Computed values

With the RPA on formation and cohesion (on r2SCAN's orbitals), we obtain for ordered Hf₀.₂₅Zr₀.₇₅O₂ (I4̄2m, No. 121) (remark: from hcp Zr) an ACFDT-RPA formation energy of -3.68 eV/atom.
Calculations on Co₆MoTa (P6̄m2, No. 187) with r²SCAN yield a K0 of 220 GPa.
Calculations on BaMo₃O₁₀ (barium trimolybdate) (P2₁/c, No. 14) with G₀W₀@HSE06 yield a minimum direct energy gap Eg from HSE06-based G₀W₀ of 4.62 eV and an Eg^dir − Eg (HSE06+G0W0) of 0.03 eV.
Calculations on Cu₅S₄ (I4̄2m, No. 121) with r²SCAN yield a formation enthalpy of -0.27 eV/atom.
With GGA-PBEsol, we obtain for BaCo₂Ge₂ (I4/mmm, No. 139) a K0 of 74 GPa.
With r²SCAN, we obtain for Al₄Ce₃Si₆ (P3̄m1, No. 164) a mean atomic volume of 21.0 Å3/atom.
Calculations on La₂PtSi₃ (P6/mmm, No. 191) with r²SCAN yield a rigidity modulus of 66 GPa and a modulus of elasticity of 164 GPa.
With r²SCAN, we obtain for Ga₃O₇V (R3m, No. 160) a formation enthalpy of -2.20 eV/atom.
With r²SCAN, we obtain for Lu₂Ru (I4/mcm, No. 140) a theoretical density of 11.16 g/cm³, an energy above the convex hull of competing phases of 26 meV atom⁻¹, a cohesion energy of 5.40 eV/atom and a total DOS at the Fermi energy of 0.49 per eV per atom.
With r²SCAN, we obtain for DyScSb (P4/nmm) a theoretical density of 7.14 g/cm³, an energy above the convex hull of competing phases of -64 meV atom⁻¹ and a total DOS at the Fermi energy of 0.629 per eV per atom.
Calculations on IMnNaO₆ (P312, No. 149) with r2SCAN+U yield a formation enthalpy of -1.23 eV/atom.
With r2SCAN+rVV10, we obtain for BiBrO₂Ra (Cmcm, No. 63) a rigidity modulus of 19 GPa and a modulus of elasticity of 50 GPa.
Calculations on Ag₂CuTaTe₄ (P4̄2m, No. 111) with r2SCAN+rVV10 yield a formation enthalpy of -0.25 eV/atom.
With r2SCAN+U, we obtain for TiVO4 (P2/c) a net spin moment of 0.17 μB per atom.
Calculations on AlFe₃Na₄O₈ (P1, No. 1) with r²SCAN yield a theoretical density of 3.26 g/cm³, an energy above the convex hull of competing phases of 21 meV atom⁻¹ and a cohesion energy of 4.82 eV/atom.
With r²SCAN, we obtain for SbSc₄Te₃ (I4/mmm, No. 139) a K0 of 67 GPa.
Calculations on a (0001) slab of Hf₆InN (R3̄, No. 148) with r²SCAN yield a WF of 4.34 eV.
With r2SCAN+rVV10, we obtain for PbSn₃Te₄ (Pm3̄m, No. 221) a rigidity modulus of 29.1 GPa and a modulus of elasticity of 72 GPa.
With r²SCAN, we obtain for AlCuSTe (I2₁2₁2₁, No. 24) a mean atomic volume of 22.6 Å3/atom.
Calculations on CoDy₆Te₂ (Amm2, No. 38) with r²SCAN (remark: 4f moments left out) yield a net spin moment of 0.00 μB per atom.
Calculations on a (201) slab of Au₅Cu₂ (C2/c, No. 15) with r²SCAN yield a WF of 5.08 eV.
With r²SCAN, we obtain for a (101̄0) slab of BPt₂Sr (P6₂22, No. 180) a surface energy of 1.13 J/m².
Calculations on Fe2Co3Al (P-3m1) with derived from a Pourbaix diagram (r2SCAN, with tabulated energies of ions and oxides) yield a highest energy above the Pourbaix hull per Co atom at pH 14 for potentials from −0.2 to 0.2 V of 1.94 eV.
Calculations on Ag₅BaLa₄ (P4/mmm, No. 123) with revTPSS yield a net spin moment of 0.00 μB per atom.